1. La4SbTeSe2 (space group Imma): r²SCAN+rVV10 ε2 at 0.5 eV excluding the intraband (Drude) term 35, ε2 at 0.75 eV excluding the intraband (Drude) term 12, ε2 at 1 eV excluding the intraband (Drude) term 6.6, ε2 at 1.25 eV excluding the intraband (Drude) term 3.5, ε2 at 1.5 eV excluding the intraband (Drude) term 2.7, ε2 at 2 eV excluding the intraband (Drude) term 3.6
2. YScAu (space group P-62m): r2SCAN V/N 24 Å³/atom
3. LaTaNbIr2 (space group I-4m2): r2SCAN resistivity × MFP, worst axis 21.3 ×10⁻¹⁶ Ω m²
4. K2Bi(CO3)(PO4) (space group P2_1/m): r²SCAN+SOC spin splitting of the valence band 0.00 meV, k-linear spin-splitting coefficient of the valence band 0.00 eV Å, magnitude of the conduction-band spin splitting 0.00 meV, spin-splitting parameter α of the conduction band 0.00 eV Å
5. Cs2Rb3ReO6 (space group C2/m): r2SCAN number of electrons in occupied 2p states per O atom 5.1, centroid of the occupied O 2p PDOS (E_VBM = 0) -1.60 eV
6. Cs2SrPuO6 (space group Fm-3m): r²SCAN shifted to the HSE06 gap+SOC n(0) 2.04, ε∞ 4.15, index of refraction at 589 nm 2.24, direct absorption onset at α = 1 μm⁻¹ 2.11 eV, theoretical absorption onset relative to the band gap 0.02 eV, direct absorption onset at α = 10 μm⁻¹ 3.90 eV
7. C4H16B10 (space group C2/c): r²SCAN+rVV10 V/N 8 Å³/atom [measured: volume = 8.89 Å³/atom (173 K, diffraction)]
8. CaYAgSe3 (space group P2_1/m): r2SCAN electric field gradient Vzz at Ag 4.21 ×10²¹ V/m², Ag quadrupolar asymmetry parameter ηQ 0.04, electric field gradient Vzz at Ca -1.14 ×10²¹ V/m², Ca quadrupolar asymmetry parameter ηQ 0.50, magnitude of the Ca quadrupole coupling constant 1.13 MHz, Ca NQR frequency ν_NQR (highest line) 0.235 MHz